| Formula | Symmetry | Case | Theory | Remark | Result | measured |
|---|---|---|---|---|---|---|
| GaAlN2 | P3m1 | (11-20) surface, 9.4 Å film | HSE06@PBE | - | theoretical minimum direct band gap 3.622 eV | - |
| ordered W0.75Mo0.25S1.5Se0.5 | Cm | free-standing 2D crystal, 1 layer | PBE+D3(BJ) | - | cleaving energy 0.55 J m-2 | - |
| Ga5As3Sb2 | Cm | neutral As vacancy (site 1 of 3), 30-atom cell, from the pure elements | DFT (PBEsol) | doubtful | defect formation energy 2.90 eV | - |
| fcc iridium | Fm-3m | - | optB88-vdW | - | theoretical band gap 0.00 eV | band gap 0 eV (fcc, a metal, no gap) |
| KCoMnAs2 | I-4m2 | (100) slab, 3.8 Å film | PW91 | - | net magnetic moment μ 0.93 Bohr magnetons per atom | - |
| B2 cobalt aluminide | - | (110) slab, 4.0 Å film | DFT (r2SCAN) | - | vacuum work function 4.76 eV | - |
| CsMn2P2 | I4/mmm | (101) slab, 7.3 Å film | DFT (LDA) | - | net magnetic moment μ 0.96 Bohr magnetons per atom | - |
| LaRhGe3 | I4mm | (100) slab, 4.4 Å film | r2SCAN+rVV10 | - | vacuum work function 4.29 eV | - |
| CrSiS3 | - | free-standing 2D crystal | rSCAN | not the ground state | valence band maximum below the vacuum level 6.41 eV | - |
| Ga6Se5S | - | As(Se) (site 5 of 5) in a sheet, 1 in 15 | DFT (PBE) | - | total spin magnetic moment of the cell 0.997 μB; max. atomic spin moment ms 0.173 μB | - |
| Bi5SbTe9 | - | neutral Te vacancy (site 7 of 9) in a sheet, 30-atom cell | DFT (r2SCAN) | - | distance between the outermost atomic planes 7.547 Å; mean radial shift ⟨Δr⟩ of the defect's first neighbours (negative if inward) -0.116 Å; maximum displacement of a host atom from its unrelaxed position 0.443 Å | - |
| Ti5SiN8 | I-4 | - | revTPSS | - | theoretical largest eigenvalue gap in the neighborhood of the Fermi level 1.148 eV; theoretical ε(lowest unoccupied) − ε(highest occupied) 1.148 eV | - |
| BaSi2 (barium disilicide) | P6/mmm | (11-20) slab, 8.2 Å film | r2SCAN+SOC | - | vacuum work function 3.15 eV | - |
| In2GaSb3 | I-4m2 | (100) slab, 6.9 Å film | DFT (PBE) | - | CBM depth below vacuum 4.34 eV | - |
| CdCl2 (cadmium(II) chloride) | R-3m | V(Cd)⁰, 48-atom cell | r2SCAN+D3(BJ)-ATM | - | theoretical largest eigenvalue gap in the neighborhood of the Fermi level 3.996 eV; theoretical ε(lowest unoccupied) − ε(highest occupied) 0.000 eV | undoped CdCl2 (R-3m): band gap 6.4 eV (single crystal, near-normal-incidence reflectance) |
| rock-salt magnesium sulphide | - | (001) slab, 10.4 Å film | DFT (r2SCAN) | doubtful: it includes the strain energy of another functional's geometry | γ_surf 0.51 J m-2 | - |